V6NS2 (space group C2/m) | r2SCAN | paramagnetic Curie temperature θ_p -253 K
Sc4Sr (space group I4/mmm) | r2SCAN (remark: With all its spins parallel, the crystal lies 63 meV per spin above this order in r2SCAN, which is far more than in the model. So its spins don't follow the model, and none of these values can be relied on) | paramagnetic Curie temperature θ_p 340 K
Al9MnMg (space group P63/mmc) | r2SCAN | paramagnetic Curie temperature θ_p 144 K
EuIn2Se2S2 (space group Cccm) | r²SCAN+U | paramagnetic Curie temperature θ_p -5.7 K
EuAl2Ge2 (space group P-3m1) | r²SCAN+U | paramagnetic Curie temperature θ_p 11 K; vs expt.: Curie-Weiss temperature = 21.9 K (along c, from the magnetic susceptibility, on a single crystal)
Al9Mn3Ge (space group P63/mmc) | r2SCAN (remark: With all its spins parallel, the crystal lies 3.6 meV per spin above this order in r2SCAN, which is far more than in the model. So its spins don't follow the model, and none of these values can be relied on) | paramagnetic Curie temperature θ_p 842 K
Al2Cr (space group Cmcm) | r2SCAN | paramagnetic Curie temperature θ_p -83 K
Mg3EuGe3 (space group Cmcm) | r²SCAN+U | paramagnetic Curie temperature θ_p -34 K
Ga2RuHf2 (space group P4/mbm) | r2SCAN | paramagnetic Curie temperature θ_p 126 K
ZnNi6Y12 (space group Im-3) | r2SCAN | paramagnetic Curie temperature θ_p 12 K
TcAg2NaBr8 (space group P2/m) | r2SCAN | paramagnetic Curie temperature θ_p -31 K
RuNiLi4O6 (space group C2) | r2SCAN | paramagnetic Curie temperature θ_p -16 K
GaIrCoTi (space group F-43m) | r2SCAN | paramagnetic Curie temperature θ_p 280 K
InNbFe2 (space group P4/mmm) | r2SCAN | paramagnetic Curie temperature θ_p 219 K
VCoIr2 (space group P4/mmm) | r2SCAN | paramagnetic Curie temperature θ_p -138 K | magnon band width 279 meV
Al2IrCr2B2 (space group Cmmm) | r2SCAN | paramagnetic Curie temperature θ_p 47 K
harmunite (Fe2CaO4) | r2SCAN | paramagnetic Curie temperature θ_p -591 K; vs expt.: Curie-Weiss temperature = -580 K
EuICl (space group Pnma) | r²SCAN+U | paramagnetic Curie temperature θ_p 2.8 K
Al2VHf (space group P4/mmm) | r2SCAN | paramagnetic Curie temperature θ_p -169 K | lowest spin-wave speed c_min 110 km s⁻¹
cubic OsBaO3 | r2SCAN | paramagnetic Curie temperature θ_p 127 K
MnRu5 (space group P-62m) | r2SCAN | paramagnetic Curie temperature θ_p 138 K
AuEuAs (space group P63/mmc) | r²SCAN+U | paramagnetic Curie temperature θ_p -4.4 K; vs expt.: Curie-Weiss temperature = 3.3 K (along c, from a Curie–Weiss fit, on a single crystal)
Rh2CoV (space group P4/mmm) | r2SCAN | paramagnetic Curie temperature θ_p -138 K | spin-wave stiffness constant D 1150 meV Å² | A_exch 14 pJ/m
InTiZr2 (space group C2/m) | r2SCAN | paramagnetic Curie temperature θ_p -649 K